Q: What does PET-OMat-S (machine-learned potential) give for orthorhombic Rb$_{2}$AgSb [#63] ((100) biaxial strain, ε = -0.8%)?
A: The volume is 39 A^3/atom.

Task: estimate the SevenNet-l3i5 (machine-learned potential) result for orthorhombic Au$_{2}$O$_{3}$ [#43].
Answer: volume 14 A^3/atom
As measured, Au2O3 (Fdd2) has a volume of 12.95 Å³/atom (diffraction).

Task: estimate the PBEsol result for monoclinic Pt$_{8}$Ge$_{3}$Si$_{5}$ [#6].
Answer: volume 15 A^3/atom

Task: estimate the Stillinger-Weber (force field) result for trigonal Cd$_{2}$SeTe [#156].
Answer: volume 31 A^3/atom

Task: estimate the LDA result for tetragonal CsCeO$_{2}$ [#123] (+1% [001] uniaxial strain).
Answer: volume 21 A^3/atom

Task: estimate the PBE result for monoclinic In$_{4}$Ga$_{2}$P$_{5}$As [#6] ((100) biaxial strain, ε = +1%).
Answer: volume 25 A^3/atom

Task: estimate the GFN1-xTB (tight binding) result for wurtzite InN [P63mc] (+1.6% biaxial strain in the (0001) plane).
Answer: volume 18 A^3/atom
Measurements on unstrained InN (P63mc) find a volume of 15.39 Å³/atom (diffraction).

Q: What does GFN1-xTB (tight binding) give for wurtzite SiGe (at p = 2 GPa)?
A: The volume is 23 A^3/atom.

Task: estimate the PBE result for tetragonal CoNi$_{4}$Si$_{10}$ [#139] ((001) biaxial strain, ε = -0.5%).
Answer: volume 13 A^3/atom

Task: estimate the PBE result for trigonal In$_{2}$NP [#156].
Answer: volume 21 A^3/atom

Task: estimate the PBEsol result for monoclinic Pb$_{6}$C$_{5}$ [#12].
Answer: volume 18 A^3/atom

Q: What does MACE-MPA-0 (machine-learned potential) give for SnSi4Ge5 [R3m] (-2% biaxial strain in the (11-20) plane)?
A: The volume is 23 A^3/atom.